DFT results

## Ba2 Cd1 Ga2 O6 (C2/m, #12)
r²SCAN results
heat of formation: -2.13 eV per atom

## Fe3 Ni2 Ta1 (Fmm2, #42)
SevenNet-l3i5 (machine-learned potential) results
remark: doubtful: it relaxed to a cell whose proportions differ from the given one's by over 8%
heat of formation: -0.05 eV per atom

## Bi1 La4 O4 Sb1 (Cmmm, #65)
HSE results
heat of formation: -2.83 eV per atom

## Mo1 Nb2 Pt1 (Fm-3m, #225)
LAK results
heat of formation: -0.24 eV per atom

## Y6TeS12 (R-3)
r²SCAN results
heat of formation: -1.85 eV per atom

## Hg5 Mg1 Te7 Zn1 (R3m, #160)
MACE-MPA-0 (machine-learned potential) results
heat of formation: -0.32 eV per atom

## C3 Ca2 Sc1 (Immm, #71)
optB86b-vdW results
heat of formation: 0.11 eV per atom

## In2 O1 Y4 (I4/mmm, #139)
GGA-PBEsol results
heat of formation: -1.20 eV per atom

## Al1 Cu4 Ge1 Sc1 Ti1 (P4/mmm, #123)
DFT-LDA results
remark: doubtful: it includes the strain energy of another functional's geometry
heat of formation: -0.35 eV per atom

## Cu3 Ni1 Y4 (P4/mmm, #123)
r2SCAN+rVV10 results
heat of formation: -0.25 eV per atom

## Mo3 S4 Se2 (P3m1, #156)
DFT-LDA results
remark: doubtful: it includes the strain energy of another functional's geometry
heat of formation: -0.71 eV per atom

## Hf1 Rh1 (Cmcm, #63)
r2SCAN+rVV10 results
heat of formation: -0.90 eV per atom
experiment: Hf1 Rh1 (Pm-3m): formation enthalpy -192 kJ/mol, or -0.996 eV per atom (give or take 0.023)

## Sn1 Ta1 V1 (Imma, #74)
r²SCAN results
heat of formation: 0.12 eV per atom

## Pd2 Ta1 Zn1 (P4/mmm, #123)
MACE-MPA-0 (machine-learned potential) results
heat of formation: -0.45 eV per atom

## Ag6InSb (P-6m2)
MS2 results
remark: doubtful: it includes the strain energy of another functional's geometry
heat of formation: -0.03 eV per atom

## MgTa2S6 (C2/m)
MACE-MPA-0 (machine-learned potential) results
heat of formation: -0.82 eV per atom